{"formula": "Cd2Mg2S3Te", "sg": "P3m1, #156", "case": "(11-20) facet, t_film = 10.5 Å", "xc": "r2SCAN+D3(BJ)", "calculated smallest direct gap [eV]": 1.959}
{"formula": "HPbOI", "sg": "Pnma", "case": "(010) surface, 6.3 Å film", "xc": "vdW-DF-C09", "calculated smallest direct gap [eV]": 2.818}
{"formula": "AgNbRb2S4", "case": "(010) surface slab, ~14 Å thick, outermost S replaced by O", "xc": "HSE06", "calculated smallest direct gap [eV]": 3.098}
{"formula": "AsBiS3", "sg": "Pnma, #62", "case": "(001) facet, t_film = 13.0 Å", "xc": "PBEsol", "calculated smallest direct gap [eV]": 1.032}
{"formula": "GaBiO4", "sg": "Cmmm", "case": "(010) surface, 10.1 Å film", "xc": "HSE12", "calculated smallest direct gap [eV]": 1.929}
{"formula": "AuInTe2", "sg": "Pccm", "xc": "LDA", "calculated smallest direct gap [eV]": 1.243}
{"formula": "BrCoSe", "sg": "C2/m, #12", "case": "two-dimensional crystal, layer count 3", "xc": "HSE06", "calculated smallest direct gap [eV]": 2.111}
{"formula": "NaSe", "sg": "P63/mmc, #194", "case": "(11-20) facet, t_film = 9.3 Å", "xc": "HSE06", "calculated smallest direct gap [eV]": 1.723}
{"formula": "AsCdK", "sg": "P4/nmm, #129", "case": "(100) facet, t_film = 9.0 Å", "xc": "optB88-vdW", "calculated smallest direct gap [eV]": 0.323}
{"formula": "CdTe3Zn2", "sg": "Cmc21, #36", "xc": "SG4", "calculated smallest direct gap [eV]": 0.952}
{"formula": "AgBaFSe", "sg": "P4/nmm, #129", "xc": "LDA", "calculated smallest direct gap [eV]": 1.043}
{"formula": "Mo2RuTe4", "sg": "P-1", "case": "(010) surface, 13.9 Å film", "xc": "r2SCAN", "calculated smallest direct gap [eV]": 0.406}
{"formula": "Ga2O3", "sg": "Pbcn", "case": "(100) surface, 7.4 Å film", "expt.": "bulk Ga2O3 (β, C2/m): smallest direct gap 4.9 eV (ARPES)", "xc": "r2SCAN+D3(BJ)", "calculated smallest direct gap [eV]": 3.174}
{"formula": "S2Si", "sg": "Pna21, #33", "case": "(010) facet, t_film = 11.6 Å", "xc": "HSE06", "calculated smallest direct gap [eV]": 3.784}
{"formula": "BeCdSn2As4", "sg": "I-4", "case": "(100) surface, 14.5 Å film", "xc": "optPBE-vdW", "calculated smallest direct gap [eV]": 0.842}
{"formula": "GeSSe9Sn4", "sg": "Cm, #8", "case": "two-dimensional crystal, layer count 2", "xc": "HSE06+D3(BJ)", "calculated smallest direct gap [eV]": 1.107}
{"formula": "Br2HfI4Tl2", "sg": "C2/m, #12", "xc": "SCAN", "calculated smallest direct gap [eV]": 2.458}
{"formula": "CsHNaP", "sg": "P3m1, #156", "case": "(11-20) facet, t_film = 20.3 Å", "xc": "HISS", "calculated smallest direct gap [eV]": 1.884}
{"formula": "Al2As2InN", "sg": "P3m1, #156", "case": "(11-20) facet, t_film = 5.8 Å", "xc": "HSE06", "calculated smallest direct gap [eV]": 1.574}
{"formula": "ordered Ga0.5Al0.5Bi", "sg": "R3m, #160", "case": "(11-20) facet, t_film = 9.0 Å", "xc": "HISS", "calculated smallest direct gap [eV]": 1.017}
{"formula": "AsAuBi", "sg": "P213, #198", "case": "(001) facet, t_film = 6.6 Å", "xc": "HSE06", "calculated smallest direct gap [eV]": 0.384}
{"formula": "Ag3AuSe2", "sg": "R32, #155", "expt.": "Ag3AuSe2 (I4132): band gap 0.9 eV (powder, diffuse reflectance)", "xc": "HSE06", "remark": "doubtful", "calculated smallest direct gap [eV]": 1.218}
{"formula": "NaCl-type BaPo", "case": "(110) facet, t_film = 12.5 Å", "xc": "sX-LDA", "calculated smallest direct gap [eV]": 1.254}
{"formula": "Ga2AlAsSe3", "sg": "Cm", "case": "(010) surface, 9.7 Å film", "xc": "PBEsol", "remark": "doubtful: the cell's symmetry or starting geometry may have kept it from a lower structure", "calculated smallest direct gap [eV]": 1.077}